Simulation summary

rMS-RPBEl run on Nb3CuN [Pm-3m] finished: theoretical E_g = 0.00 eV
HSE06 run on tantalum cobalt germanide TaCoGe [P4/nmm, tetragonal] finished: theoretical E_g = 0.00 eV
WC run on Ti-Mo-Co compound Ti3Mo2Co [P4/mmm, tetragonal] finished: theoretical E_g = 0.00 eV
rSCAN run on platinum nickel germanide PtNi3Ge2 [P4mm, tetragonal] finished: theoretical E_g = 0.00 eV
BEEF-vdW run on magnesium yttrium oxide MgY2O4 [Imma, orthorhombic] finished: theoretical E_g = 3.77 eV
HSE06 run on Cd3Be3Se5Te [P3m1] finished: theoretical E_g = 1.97 eV
HISS run on Zr5TaSi4 [P4/m] finished: theoretical E_g = 0.00 eV
HSE06 run on Ti2Ge5C7 [R3m, rhombohedral], -1.2% biaxial strain in the (0001) plane finished: theoretical E_g = 1.32 eV
HSE06 run on Pb5S4Se [R-3m, rhombohedral] finished: theoretical E_g = 0.83 eV
HSE06 run on manganese gallium selenide [I-4, tetragonal], -3.6% biaxial strain in the (001) plane finished: theoretical E_g = 2.33 eV [observed: unstrained MnGa2Se4 (defective chalcopyrite, I-4): band gap 2.67 eV (single crystal, 0 K, temperature-dependent optical absorption)]
PBEsol+DMFT run on Mo-Co-Pt compound Mo2CoPt5 [Amm2, orthorhombic] finished: theoretical E_g = 0.00 eV
AM05 run on NaGeAs [P63mc, hexagonal] finished: theoretical E_g = 0.29 eV
r2SCAN+rVV10+SOC run on BaSi6N8O [Imm2], -3.6% biaxial strain in the (001) plane, other dimensions held finished: theoretical E_g = 4.81 eV
r2SCAN run on full-Heusler AlCo2Cr, +1% biaxial strain in the (001) plane finished: theoretical E_g = 0.00 eV [observed: unstrained AlCo2Cr (L2_1, Fm-3m): band gap 0 eV (metallic, no gap)]
DSH run on Cd2Pb4Se5Te [P-3m1, trigonal], +1.5% biaxial strain in the (0001) plane finished: theoretical E_g = 0.73 eV
HSE06 run on hafnium zirconium oxide HfZrO [P3m1, trigonal], +3.6% shear strain between [0001] and [1-100] finished: theoretical E_g = 0.00 eV
HSE03 run on Al2InBN4 [P-42m, tetragonal], +3% biaxial strain in the (001) plane finished: theoretical E_g = 2.73 eV
PBEsol run on CdCs2Cl3I [I4mm, tetragonal], on the lattice of Cs2PbCl3I finished: theoretical E_g = 2.81 eV
HSE06 run on In3PSb2 [I-4m2, tetragonal] finished: theoretical E_g = 0.31 eV
DD-RSH-CAM run on Al3As2Bi [Imm2], on the lattice of Al3As2Sb finished: theoretical E_g = 1.18 eV
optPBE-vdW run on CmCo2 [Fd-3m, cubic] (remark: not the ground state) finished: theoretical E_g = 0.00 eV
LDA run on Y-Cu-Ir compound Y4CuIr3 [Im-3m, cubic] finished: theoretical E_g = 0.00 eV
RS-DDH run on CuPt-type AlInP2, at 6 GPa finished: theoretical E_g = 1.85 eV [observed: Al0.5In0.5P (alloy, F-43m): smallest direct gap 2.69 eV (film, 5 K)]
vdW-DF3-opt1 run on rock-salt gallium(III) nitride [Fm-3m, cubic] finished: theoretical E_g = 0.27 eV [observed: GaN (hexagonal, P63mc): band gap 3.5 eV (0 K)]